Simulation summary

Within PBEsol, NiCr2SnO6 (R3) (+0.75% biaxial strain in the (11-20) plane) is found to have a maximum local spin moment of 2.800 μB, an energy relative to the unstrained structure of 0.985 meV per atom and an average in-plane stress (σ_xx + σ_yy)/2 (tensile > 0) of 2.308 GPa. Within rVV10, CH2ClI (Pna21) (at 4 GPa) (remark: doubtful: two programs disagree under rVV10) is found to have an orientationally averaged effective hole mass (harmonic average) of 2.750 m₀. monoclinic Cu2NiO2 (C2/c, No. 15) (parallel (FM) spin order) was studied in LDA, where its net magnetic moment μ equals 0.38 μB per atom. Within TASK, hexagonal Co12PdRu3 (P-6m2, No. 187) is found to have a net magnetic moment μ of 1.46 μB per atom. cubic Ti5Ru3 (Im-3m, No. 229) was studied in WC, where its heat of formation equals -0.53 eV/atom. trigonal cesium hexafluoromanganate(IV) (P-3m1, No. 164) ((0001) biaxial strain, ε = -1%) was studied in PBEsol (remark: doubtful), where its electron band mass equals 8.93 m₀. Ba5SnS6 (C2/m) was studied in HSE06, where its volume per atom equals 31.5 Å^3/atom. Cd3Hg5O8 (P1) (at 6 GPa) was studied in r2SCAN+D3(BJ), where its distance from cadmium to the furthest atom in its first coordination sphere equals 2.400 angstrom and its relative volume change equals -5.688 %. TiAlO3 (Pnma) (+4.5% biaxial strain in the (001) plane) was studied in PBEsol, where its volume per atom equals 9.5 Å^3/atom. tetragonal La2CoPt3Ge4 (P-4m2, No. 115) (opposite spins on successive (110) layers) was studied in v2-sregTM, where its net magnetic moment μ equals 0.00 μB per atom. Within MACE-MPA-0 (machine-learned potential), orthorhombic Ba3NiRu2Ir3As6 (F222, No. 22) (ε_biax = +2.4% in the (100) plane, all other strains zero) is found to have an energy relative to the unstrained structure of 12.65 meV per atom and an average in-plane stress (σ_xx + σ_yy)/2 (tensile > 0) of 3.565 GPa. Ti2GaSi (P63/mmc) was studied in r2SCAN, where its heat of formation equals -0.33 eV/atom. monoclinic ferrous sulfate (C2/c, No. 15) was studied in PBEsol, where its net magnetic moment μ equals 0.67 μB per atom. trigonal V3Se2Te4 (P3m1, No. 156) (spin-restricted) was studied in rev-vdW-DF2, where its electronic DOS in a window of about ±0.2 eV centered on the Fermi energy equals 1.214 states/eV per atom and its total energy referenced to the ferromagnetically initialised calculation equals 40.48 meV per V atom. hexagonal Hf2InO (P6_3/mmc, No. 194) was studied in mBEEF, where its heat of formation equals -1.29 eV/atom. monoclinic Ca3MgZn2N2Sb2 (Pm, No. 6) was studied in LDA (remark: doubtful: it includes the strain energy of another functional's geometry), where its heat of formation equals -0.76 eV/atom. tetragonal Ni5Mn3 (I4/mmm, No. 139) was studied in PBEsol, where its electronic DOS in a window of about ±0.2 eV centered on the Fermi energy equals 1.026 states/eV per atom, its spin polarization ratio near the Fermi energy equals -0.52 %, its elastic modulus C11 equals 324.8 GPa, its elastic modulus C12 equals 53.34 GPa, its elastic modulus C13 equals 168.1 GPa and its elastic modulus C33 equals 188.0 GPa. Within optB88-vdW, GaAl3P2Sb2 (Amm2) (-3% uniaxial strain along [001]) is found to have an orientationally averaged effective hole mass (harmonic average) of 0.205 m₀. orthorhombic Ta4Mo3Ir (Pmmm, No. 47) was studied in OFR2, where its heat of formation equals -0.33 eV/atom. Within r2SCAN+rVV10, NbMnNiAl (F-43m) (on the lattice of NbMnIrAl) is found to have a net magnetic moment μ of 0.70 μB per atom. Measurements on unstrained ZnS (F-43m) find a band gap of 3.7 eV (295 K, optical transmission). ZnS (P63mc) (+2.25% uniaxial strain along [1-100]) was studied in r2SCAN, where its calculated energy gap equals 2.62 eV. Within HSE06, K2TaRuO6 (Fm-3m) (remark: not the ground state) is found to have a maximum local spin moment of 2.046 μB. gamma-Nb4N3 (I4/mmm, No. 139) was studied in PBEsol, where its heat of formation equals -1.21 eV/atom. Mn7Co (R-3m) was studied in AM05, where its net magnetic moment μ equals 1.16 μB per atom.